formula	symmetry	case	method	remark	result	experiment
YSeH	P-6m2	Hf substituting for Y, under +0.5% of biaxial strain in the (0001) plane (on the ordered crystal's own axes), 1 in 8	PET-OMat-S (machine-learned potential)	-	ΔE_sub 1.95 eV	-
Ba4HgCdSn2	R-3m, rhombohedral	(10-10) face, 3.5 Å thick layer	DFT-PBE	-	work function Φ 2.60 eV	-
Hf2TiSnS8	Pm, monoclinic	two-dimensional (2D) nanosheet, number of layers: 1	DFT-PBE	-	CBM depth below vacuum 5.93 eV	-
In5P4As	Imm2, orthorhombic	(100) face, 8.5 Å thick layer	DFT-PBE	-	CBM depth below vacuum 4.03 eV	-
ferroelectric lithium metatantalate	-	neutral Li antisite on the Ta site, 40-atom supercell	r2SCAN+D3(BJ)	-	net spin magnetic moment per cell 4 μB; largest on-site spin moment 0.884 μB	-
h-magnesium monoxide	P63/mmc, hexagonal	(11-20) face, 8.8 Å thick layer	DFT-PBEsol	-	CBM depth below vacuum 2.33 eV	MgO (Fm-3m): electron affinity = 1 eV
indium(II) sulfide	R3m, rhombohedral	two-dimensional (2D) nanosheet, 2-layer	PBE+D3(BJ)	-	cleaving energy 0.31 J/m^2	-
6R-PbI2	R-3m	sheet, 2 layers	PET-OMAD-S+D3(BJ) (machine-learned potential)	-	cleaving energy 0.35 J/m^2	-
Pa3Sb4	I-43d, cubic	neutral Pa self-interstitial, 28-atom supercell	DFT-r2SCAN	-	N(E) within ~0.4 eV of E_F 1.895 states/eV per atom	-
jadeite (NaAlSi2O6)	-	-	PBE0	-	theoretical electronic band gap 7.85 eV	-
tantalum disulphide	R-3m, rhombohedral	two-dimensional (2D) nanosheet, 2-layer	rSCAN	-	work function Φ 5.24 eV	TaS2 (P63/mmc): work function = 5.6 eV
LiInS2	-	(11-20) film, about 8 Å thick (on the ordered crystal's own axes), with Se for the outermost S	DFT-PBEsol	-	theoretical lowest direct band-gap energy E_dir 2.338 eV	-
chromic fluoride	R-3c, rhombohedral	Zn substituting for Cr, x_Zn = 12.5%	DFT-PBEsol	-	net spin magnetic moment per cell 20 μB; largest on-site spin moment 2.791 μB	-
cadmium dichloride	-	two-dimensional (2D) nanosheet	HSE06@PBE	-	CBM depth below vacuum 3.65 eV	-
CsCd4As3	R-3m, rhombohedral	(11-20) face, 9.0 Å thick layer	PET-OMAD-S (machine-learned potential)	-	surface energy γ 0.37 J/m^2	-
PtCuAl4	R-3m	neutral Al vacancy (4-fold site), 24-atom cell	AM05	-	N(E) within ~0.4 eV of E_F 0.330 states/eV per atom	-
GaAl2P2As	P1, triclinic	neutral P vacancy (site 2 of 4), 24-atom supercell	DFT-PBE	doubtful: the moment doesn't fit the electron count, so bands are partly filled on this k-mesh	net spin magnetic moment per cell 0.664 μB; largest on-site spin moment 0.066 μB	-
Mg2CdO3	I4/mmm, tetragonal	(110) face, 4.4 Å thick layer	DFT-PBEsol	-	surface energy γ 0.74 J/m^2	-
Hf3SnSe2S6	C2/m	-	MACE-MPA-0+D3(BJ) (machine-learned potential)	-	V/N 22.6 Å^3/atom	-
Ge5Si	Imm2, orthorhombic	-	DFT-r2SCAN	-	theoretical lowest direct band-gap energy E_dir 0.547 eV	-
SnGe	Pm, monoclinic	P substituting for Ge (next to 2 Ge and 2 Sn), x_P = 6.25%	DFT-PBEsol	-	lattice parameter a 6.054 Å; lattice constant b 4.363 Å; lattice constant c 8.605 Å; mean dopant–neighbour distance over the 4 closest atoms 2.556 Å; atomic volume change ΔΩ/Ω_0 -0.309 %	-
WMoS2Se2	Pm	sheet, 1 layer	rev-vdW-DF2	doubtful	ionization potential 6.10 eV	-
SrCrO2	P4/mmm	-	DFT-PBE	-	lattice parameter a 3.979 Å; lattice constant c 3.471 Å	-
Al4P3As	R3m, rhombohedral	(11-20) face, 3.9 Å thick layer	PBE+D3(BJ)	-	CBM depth below vacuum 3.74 eV	-
Sn2Si3GeN8	Pm, monoclinic	neutral N vacancy (site 3 of 8), relative to the pure elements, supercell of 28 atoms	PBEsol+D3(BJ)	doubtful: it includes the strain energy of another functional's geometry	defect formation enthalpy ΔH_f 3.77 eV	-
Ni3Al4	C2/m	-	DFT-PBEsol	-	N(E) within ~0.2 eV of E_F 0.499 states/eV per atom	-
Cu3Se2	Cm, monoclinic	In substituting for Cu (7-fold site), 1 in every 18 substituted	LAK	doubtful: it includes the strain energy of another functional's geometry	ΔE_sub -0.33 eV	-
NbWSe4	P-6m2, hexagonal	Bi substituting for Se (next to 3 Nb), x_Bi = 6.25%	r2SCAN+D3(BJ)	-	lattice parameter a 3.339 Å; lattice constant c 13.38 Å; mean dopant–neighbour distance over the 3 closest atoms 3.010 Å; atomic volume change ΔΩ/Ω_0 1.307 %	-
CuAu7	Fm-3m, cubic	Pt substituting for Cu, 1 in every 4 substituted	DFT-PBE	-	lattice parameter a 8.223 Å; mean dopant–neighbour distance over the 12 closest atoms 2.934 Å; atomic volume change ΔΩ/Ω_0 0.338 %	-
Y2C2IBr	Cm, monoclinic	two-dimensional (2D) nanosheet, 2-layer	DFT (LDA)	-	N(E) within ~0.2 eV of E_F 0.294 states/eV per atom	-
Nb2GaC	P63/mmc	neutral H interstitial, 32-atom cell, from the pure elements	DFT (LDA)	-	defect formation enthalpy ΔH_f 0.02 eV	-
CuAl7	R-3m	(11-20) surface, 5.7 Å film	DFT-PBE	-	N(E) within ~0.2 eV of E_F 0.456 states/eV per atom	-